DFT results

crystal	symmetry	system	theory	remark	result	measured
Ag<sub>24</sub>Al<sub>6</sub>F<sub>48</sub>GdIn	#2	-	r²SCANh	the magnetic order is undecided	largest atomic magnetic moment 6.84 μ_B; net magnetization 0.08 T	-
F<sub>12</sub>MnV<sub>2</sub>	#148	-	r²SCAN+U+rVV10	-	V/N 12.3 A^3/atom	-
BeCl<sub>12</sub>Zr<sub>6</sub>	#148	-	DFT-HSE06	-	calculated E<sub>g</sub>^dir 1.66 eV	-
BaIr<sub>2</sub>P<sub>2</sub>	#154	-	DFT-HSE06	-	calculated VBM–CBM gap 0.47 eV	-
L10 MnPd	#123	-	DFT-r2SCAN	-	modulus of elasticity in shear 74 GPa; modulus of elasticity in tension 188 GPa	-
Mg5Zn2NiO8	P4/mmm	-	r²SCAN+U	-	V/N 9.4 A^3/atom	-
HY<sub>8</sub>	#156	spin polarization neglected	DFT-r2SCAN	-	formation energy per atom -0.10 eV/atom	-
AgAl<sub>6</sub>Au<sub>2</sub>	#164	-	DFT-r2SCAN	-	B<sub>0</sub> 109 GPa	-
CoHfO<sub>6</sub>Y<sub>2</sub>	#14	-	r²SCAN+U+rVV10	-	total magnetic moment per atom 0.00 μB per atom	-
C<sub>9</sub>NTi<sub>10</sub>	#83	slab: large	DFT-r2SCAN	-	r²SCAN adsorption energy of H -0.44 eV	-
As<sub>7</sub>Cs<sub>7</sub>S<sub>15</sub>Si	#1	-	r²SCAN+rVV10	-	modulus of elasticity in shear 6 GPa; modulus of elasticity in tension 15 GPa	-
Fe<sub>2</sub>MnNi<sub>4</sub>Sb<sub>4</sub>Ti	#111	-	DFT-r2SCAN	-	B<sub>0</sub> 125 GPa	-
CsYTe4	I4/mcm	-	r²SCAN+rVV10	-	V/N 37.0 A^3/atom	-
GeMo<sub>31</sub>NO<sub>47</sub>	#1	-	r²SCAN+U	-	V/N 11.9 A^3/atom	-
InSBr (indium sulfide bromide)	#160	-	HSE06+D3	-	V/N 25.2 A^3/atom	-
Be<sub>4</sub>HgTe<sub>5</sub>	#119	-	DFT-r2SCAN	-	formation energy per atom -0.38 eV/atom	-
CsLuSc2Hf2N6	P-3m1	-	DFT-r2SCAN	-	density ρ 8.53 g/cm3; energy above the convex hull of competing phases 21 meV/atom; energy of cohesion 6.34 eV/atom	-
Mg<sub>3</sub>O<sub>4</sub>Zn	#65	-	evGW0	-	calculated VBM–CBM gap 5.86 eV	-
B<sub>2</sub>KO<sub>6</sub>Ta	#33	-	DFT-r2SCAN	-	V/N 13.2 A^3/atom	-
IrNi<sub>2</sub>O<sub>8</sub>Pt	#65	-	r²SCAN+U	the magnetic order is undecided	total magnetic moment per atom 0.33 μB per atom	-
B2 CoHf	#221	-	DFT-r2SCAN	-	formation energy per atom -0.41 eV/atom	formation enthalpy = -95 kJ/mol (experimental value quoted from Guo and Kleppa)
Be<sub>2</sub>O<sub>8</sub>Ti<sub>3</sub>	#64	-	DFT-r2SCAN	-	calculated VBM–CBM gap 2.30 eV	-
C<sub>2</sub>Cl<sub>3</sub>SZr<sub>4</sub>	#164	-	DFT-r2SCAN	-	V/N 19.0 A^3/atom	-
NiPt<sub>5</sub>	#139	-	DFT-r2SCAN	-	V/N 14.7 A^3/atom	-